Simulation summary

HSE06 hybrid DFT gives RbTlSe2 (space group R-3m) a calculated smallest direct gap of 1.05 eV.
GGA-PBE gives CsCl-type YIr a calculated Eg of 0.00 eV.
optB86b-vdW predicts that HoYSc2O6 (space group Amm2) has a calculated density of 6.18 g/cm^3.
r2SCANh predicts that ZnBeGe2N4 (space group P-4m2) has a calculated Eg of 3.27 eV.
r2SCAN meta-GGA gives LuZnGa (space group P63mc) a calculated Eg of 0.00 eV.
HSE06 hybrid DFT gives Rb3NaO2 (space group Ibam) a calculated Eg of 2.39 eV.
r2SCAN meta-GGA gives NaGaH2 (space group Cmcm) a formation energy of -0.22 eV atom⁻¹.
r2SCAN meta-GGA gives Mn2Sn3 (space group C2/m) a calculated density of 7.07 g/cm^3, a formation energy ΔEcp relative to the most competing phases of 84 meV/atom, a crystal binding energy relative to isolated atoms of 3.21 eV atom⁻¹ and a DOS at the Fermi level of 0.43 per eV per atom.
PBEsol against the same mixture relaxed again gives Li3DyS3 (space group Pm) (compare: mixture) a PBEsol energy relative to the mixture of competing phases of 45 meV/atom.
In experiments on PrRuSi2 (P21/m), the volume is 18.32 Å³/atom (diffraction). r2SCAN meta-GGA predicts that PrRuSi2 (space group P21/m) has a mean atomic volume of 18.7 Å^3/atom.
r2SCAN meta-GGA predicts that GdLuPb (space group P63/mmc) has a net magnetization of 2.92 μB per atom.
r2SCAN meta-GGA gives Ni3Fe2Te2O12 (space group R3) an E(lowest collinear) − E(noncollinear) of 0.0 meV per magnetic atom, an energy gain of noncollinear order at fixed geometry of 0.0 meV per magnetic atom, an energy gain of noncoplanar order over the lowest coplanar or collinear state of 0.0 meV per magnetic atom, an E(trial's own order) − E(lowest order found, collinear or not) of 0.0 meV per magnetic atom, a net moment per magnetic atom from an unconstrained noncollinear calculation of 1.60 μB and a magnetisation with non-collinear order allowed of 0.47 T.
r2SCAN meta-GGA predicts that ordered ZrCo2Sn0.5Ge0.5 (space group R-3m) has a net magnetization of 0.50 μB per atom.
r2SCAN meta-GGA gives NiCuBeSi (space group P4/nmm) a mean atomic volume of 10.3 Å^3/atom.
r2SCAN+rVV10 gives MnCrTe2 (space group P-3m1) a net magnetization of 0.00 μB per atom.
HSE06 hybrid DFT predicts that MgGa2Te4 (space group I-42m) has a calculated Eg of 1.24 eV.
r2SCAN+rVV10 gives Na2BaBi2O5 (space group P1) a net magnetization of 0.00 μB per atom.
GGA-PBE gives Cs2KCuF6 (space group Fm-3m) a max. atomic moment of 1.11 μB, a μ_0M_s of 0.00 T and a ferromagnetic stabilization energy relative to the lowest competing magnetic order of -2 meV per magnetic atom.
r2SCAN meta-GGA gives Li5Cu3Re8O32 (space group P2/m) a formation energy of -1.77 eV atom⁻¹.
r2SCAN meta-GGA gives NaGeNbO5 (space group C2/c) a formation energy of -2.40 eV atom⁻¹.
r2SCAN meta-GGA predicts that PaB4 (space group P4/mbm) has a net magnetization of 0.00 μB per atom.
r2SCAN linear response, mean field predicts that BaFeON (space group P31) has a molecular-field Néel point from a linear-response calculation of 2179 K.
r2SCAN meta-GGA predicts that TiBeAs (space group I4/mmm) has a mean atomic volume of 13.5 Å^3/atom.
r2SCAN+rVV10 predicts that BaCdAsF (space group P4/nmm) has a formation energy of -2.12 eV atom⁻¹.
r2SCAN meta-GGA predicts that CsNiF3 (space group R-3m) has a calculated density of 5.11 g/cm^3 and a crystal binding energy relative to isolated atoms of 4.19 eV atom⁻¹.
r2SCAN+rVV10 predicts that Tc3O8Cl2 (space group C2/m) has a calculated density of 3.80 g/cm^3, a formation energy ΔEcp relative to the most competing phases of 8 meV/atom and a crystal binding energy relative to isolated atoms of 4.86 eV atom⁻¹.
r2SCAN+U gives Mg2HfO4 (space group Fd-3m) a calculated density of 6.07 g/cm^3 and a formation energy ΔEcp relative to the most competing phases of 78 meV/atom.
GGA-PBE predicts that Na2Be5P4 (space group P-4m2) has a mean atomic volume of 14.6 Å^3/atom.
GGA-PBE predicts that TiFeAs (space group Pnma) has a calculated density of 7.25 g/cm^3, a formation energy ΔEcp relative to the most competing phases of -72 meV/atom, a crystal binding energy relative to isolated atoms of 5.08 eV atom⁻¹ and a DOS at the Fermi level of 0.78 per eV per atom.
r2SCAN meta-GGA gives Sr2FeOsO6 (space group Fm-3m) a max. atomic moment of 3.82 μB and a μ_0M_s of 0.00 T.
r2SCAN+rVV10 predicts that Li2Al2SeSCl4 (space group C2) has a calculated density of 2.34 g/cm^3 and a crystal binding energy relative to isolated atoms of 3.89 eV atom⁻¹.
the learned potential PET-MAD, at its own relaxed structure and not DFT's predicts that TlBiH2F6 (space group P4222) has a MLIP-optimized volume of 14.74 Å^3/atom, a formation energy after relaxation with a machine-learned potential only of -2.025 eV atom⁻¹ and an energy above hull (E_hull) from relaxation with only a machine learning interatomic potential of 102 meV/atom.